First-principles data

BiSb3Se4Te2 (Cm) by HSE06+D3(BJ) => volume 27.5 Å³/atom
In3AlP3Sb (R3m) by DFT (r2SCAN) => volume 26.5 Å³/atom
In2GaAlP3Sb (Cm, monoclinic), -2% biaxial strain in the (001) plane by PET-OMAD-S (machine-learned potential) => volume 24.2 Å³/atom
ordered Mg0.25Cd0.75S (I-42m, tetragonal) by DFT (r2SCAN) => volume 24.7 Å³/atom
Mn2Fe4AlIn5 (I4/mmm, tetragonal) by DFT (PBEsol) => volume 15.4 Å³/atom
Ti4Pt (R-3m, rhombohedral) by hybrid DFT (HSE06) => volume 16.0 Å³/atom
Rh3Pd3Zn3InGa2 (Cmm2) by MACE-MPA-0 (machine-learned potential) => volume 14.8 Å³/atom
In3AlSb2Te6 (C2/m) by DFT (r2SCAN) => volume 31.0 Å³/atom
AlIn3S4Se2 (Cm, monoclinic) by DFT (PBEsol) => volume 28.7 Å³/atom
Nb2Tl (I4/mmm, tetragonal) by PBEsol+SOC => volume 19.0 Å³/atom
wolframite-type MgWO4 (P2/c, monoclinic), -1% biaxial strain in the (001) plane by SCAN+rVV10 => volume 10.6 Å³/atom; vs measured: unstrained MgWO4 (P2/c): volume = 11.00 Å³/atom (diffraction)
CaCdC2N4 (R-3m, rhombohedral), 2 + 2 superlattice by PET-OMAD-S (machine-learned potential) => volume 13.6 Å³/atom
PbBrI (P2_1/m, monoclinic), -2% biaxial strain in the (100) plane by r²SCAN+rVV10 => volume 38.8 Å³/atom
ThSi2-type YSi2, +3% biaxial strain in the (110) plane by DFT (r2SCAN) => volume 20.0 Å³/atom; vs measured: unstrained YSi2 (P6/mmm): volume = 17.71 Å³/atom (diffraction)
PtPdAgMg (Pmmm, orthorhombic) by HSEsol => volume 15.4 Å³/atom
In2Al2N3P (P3m1) by hybrid DFT (HSE06) => volume 14.8 Å³/atom